DFT results

r2SCAN run on Pt2NiGa in P4/mmm, Zn substituting for Pt, 1 in 16 finished: unit cell dimension a = 3.877 angstrom, c = 3.632 angstrom, average of the 12 shortest interatomic distances from the doping site = 2.667 angstrom, volume change per atom = -0.276 %
r2SCAN run on Zr4Ti2BSb2 in Amm2 finished: mean nearest-neighbour (NN) distance of zirconium for a coordination number of 2 = 2.792 angstrom
PET-OMat-S (machine-learned potential) run on RhNi3 in Pmmn finished: average volume per atom = 11.8 Å³/atom
OFR2 run on Hf3N in R-3c finished: density of states within about 0.4 eV of the Fermi energy = 0.638 states/eV per atom
LDA run on Sc2SbS in R-3m, (11-20) surface plane, 9.5 Å thick layer finished: work function = 3.99 eV
r²SCAN-L run on zinc-blende CdTe in F-43m, Sr substituting for Cd, 1 in 16 (remark: doubtful: it includes the strain energy of another functional's geometry) finished: ΔE_sub = -1.87 eV
r2SCAN run on IrCoCuAl in F-43m, (1 1 0) surface plane, 4.1 Å thick layer finished: mean nearest-neighbour distance = 2.525 angstrom, slab thickness between the outermost nuclei = 2.518 angstrom, shortest interatomic distance = 2.504 angstrom
HSE06 run on AuSn5P4 in I4/mmm, (100) surface, 5.9 Å film (remark: doubtful: the cells may differ in a second way, such as a distortion that only some of them made, so their differences needn't come from the stated change) finished: work function = 4.61 eV
r2SCAN run on La2Sc2BiSb in I4mm, (1 0 0) surface plane, 9.0 Å thick layer finished: mean nearest-neighbour distance = 3.155 angstrom, slab thickness between the outermost nuclei = 7.122 angstrom, shortest interatomic distance = 3.016 angstrom
r2SCAN run on B2 FeAl, gallium-on-iron substitution, 1 in every 16 substituted (remark: doubtful: the cells may be in different spin or electronic states, so their differences needn't come from the stated change) finished: ΔE_sub = -1.02 eV
PBEsol run on MnCoAl2 in Fm-3m, neutral Al vacancy, 32-atom cell (remark: doubtful) finished: density of states within about 0.4 eV of the Fermi energy = 0.791 states/eV per atom, spin polarisation in the vicinity of the Fermi level = 18.91 %, total magnetic moment per cell = 10.46 Bohr magnetons, largest atomic spin magnetic moment = 2.735 Bohr magnetons
rVV10 run on SrBi2O4 in R-3m, sheet, 1 layer finished: m_h* (harmonic average over directions) = 0.944 mₑ
optB88-vdW run on 4Hc-TaSe2, cadmium-on-tantalum substitution (site 1 of 2), 1 in every 12 substituted (remark: doubtful: it includes the strain energy of another functional's geometry) finished: ΔE_sub = 2.90 eV
LDA run on Ag4Cu3 in C2/m, (1 0 0) surface plane, 9.4 Å thick layer finished: work function = 4.82 eV
r2SCAN run on Sn2TiO4 in P4_2/mbc, scandium-on-tin substitution, 1 in every 8 substituted finished: calculated widest DOS gap near the Fermi level E_F = 0.820 eV, calculated ε(lowest unoccupied) − ε(highest occupied) = 0.000 eV; vs experimental value: undoped Sn2TiO4 (P42/mbc): band gap = 1.5 eV (powder, surface photovoltage spectroscopy)
MACE-MPA-0 (machine-learned potential) run on HfFeB4 in Cmmm finished: lowest zone-centre optic mode frequency (negative when imaginary) = 105.8 cm⁻¹
LDA run on SrCoSi in P4/nmm, (1 0 0) surface plane, 3.9 Å thick layer (remark: doubtful: it includes the strain energy of another functional's geometry) finished: surface energy = 1.19 J m⁻²
PBEsol run on Zr4Ti3N7 in P-1, neutral zirconium monovacancy (site 1 of 2), 28-atom supercell, referenced to the pure elements finished: defect formation energy = 3.43 eV
HSE06 run on RbAuS2 in P4/mbm, (100) surface, 15.3 Å film finished: surface energy = 0.17 J m⁻²
PBEsol run on Ta2Pd4AgHg2 in C2/m finished: density of states within about 0.4 eV of the Fermi energy = 0.593 states/eV per atom, enthalpy of mixing ΔH_mix from the C2/m end members Ta2Pd4Hg3 and Ta2Pd4Ag3 = 1.218 meV/atom
r2SCAN run on BaAu2SnSb in I-4m2, neutral tin monovacancy, 25-atom supercell, referenced to the pure elements finished: defect formation energy = 0.29 eV
BEEF-vdW run on Cu3ZnSn2O6 in P4mm finished: density of states within about 0.4 eV of the Fermi energy = 0.414 states/eV per atom
r2SCAN run on tetragonal Ba2CoSi2O7, nickel-on-cobalt substitution, 1 in every 4 substituted (remark: doubtful: the run may have ended in a false, metastable or unconverged electronic or spin state) finished: average of the 4 shortest interatomic distances from the doping site = 1.960 angstrom
r2SCAN run on TiCuAl in Amm2, silver-on-copper substitution (site 2 of 3), 1 in every 12 substituted finished: ΔE_sub = 0.76 eV
r2SCAN run on HfMn8Al3 in P3m1, indium-on-aluminum substitution (next to 3 Al, 1 Hf and 12 Mn), 1 in every 9 substituted (remark: doubtful: the cells may be in different spin or electronic states, so their differences needn't come from the stated change) finished: unit cell dimension a = 5.168 angstrom, c = 8.403 angstrom, average of the 16 shortest interatomic distances from the doping site = 3.090 angstrom, volume change per atom = 16.23 %
r²SCAN+D3(BJ) run on Sc2HfPd3Ge3 in Amm2 finished: ΔH_f = -0.96 eV/atom
r2SCAN run on Sc2IrNi3 in R-3m finished: unit cell dimension a = 4.836 angstrom, c = 12.59 angstrom
LDA run on KZnSb in P-6m2, (11-20) surface plane, 9.0 Å thick layer finished: E_vac − E_VBM = 3.75 eV
PBEsol run on AuAg2In in P-3m1 finished: Θ_D (elastic) = 164.9 K
rev-vdW-DF2 run on Ta3MoC2 in P3m1, B substituting for C (next to 3 Mo and 3 Ta), 1 in 8 finished: density of states within about 0.4 eV of the Fermi energy = 0.338 states/eV per atom
MS1 run on ZrPtSSe3 in Pm, two-dimensional (2D) nanosheet, N = 3 layers (remark: doubtful) finished: E_vac − E_VBM = 5.14 eV
r2SCAN run on ZrReS4 in C2/m, sheet, 1 layer finished: density of states within about 0.2 eV of the Fermi energy = 0.421 states/eV per atom